Computed values

We ran LDA on HfMoN2 [P-3m1, no. 164] (remark: without LO-TO splitting) and found that its highest phonon wavenumber at q = 0 (without LO–TO splitting) is 595 1/cm.
When Cu3PS3 [R3c, no. 161] is calculated with r2SCAN, the V/N is 17.4 Å³ per atom.
When TaWGe2Si2 [C2/m, no. 12] is calculated with PBEsol, the shortest Si–X distance (X in the first shell) is 2.676 Å and the longest Si bond length in the first coordination shell is 2.730 Å.
When rock-salt CdSe (Pnma starting geometry) is calculated with LDA (VWN), the theoretical band gap is 0.00 eV. As measured, CdSe (hexagonal, P63mc) has a band gap of 1.74 eV.
We ran PBEsol on Ti5Nb [Pmm2, no. 25] and found that its E_f is 0.02 eV/atom.
When a two-dimensional structure of InSb3Te6 is calculated with PBEsol, the unit-cell parameter a is 4.242 Å, the lattice parameter b is 7.292 Å, the mean nearest-neighbour distance is 2.972 Å and the thickness d from the bottommost to the topmost atom is 7.295 Å.
When GaAlO3 [R3c, no. 161] (biaxially strained by +0.75% in the (0001) plane) is calculated with PBEsol, the V/N is 9.2 Å³ per atom.
When RuFeAl2 [P4/mmm, no. 123] (at a pressure of 2 GPa) is calculated with optB86b-vdW (remark: doubtful), the total magnetic moment per atom is 0.20 μ_B/atom.
We ran HSEsol on In3GaN4 [P-43m, no. 215] and found that its theoretical band gap is 0.96 eV.
When ZrNi2 [Fd-3m] (at 6 GPa) is calculated with LDA, the average DOS within approximately ±0.2 eV of the Fermi level is 1.032 states/eV per atom.
We ran PBEsol on Mn2PtGa [Pmmm, no. 47] (+1% [010] uniaxial strain) and found that its average DOS within approximately ±0.4 eV of the Fermi level is 0.792 states/eV per atom, its largest local spin magnetic moment μ_spin is 3.068 Bohr magnetons, its elastic strain energy is 0.558 meV/atom and its uniaxial normal stress (compression negative) is 1.450 GPa.
We ran r2SCAN on CsCl-type IrGa and found that its V/N is 13.9 Å³ per atom. When it is measured, the volume is 13.55 Å³/atom (diffraction).